DFT results

Within PBEsol, the (100) tetragonal SrTiO₃ surface (film thickness 8.2 Å) (remark: doubtful: the cells may differ in a second way, such as a distortion that only some of them made, so their differences needn't come from the stated change) is found to have an EA of 3.7 eV. Measurements on SrTiO3 (perovskite, Pm-3m) find an electron affinity of 4.1 eV (single crystal).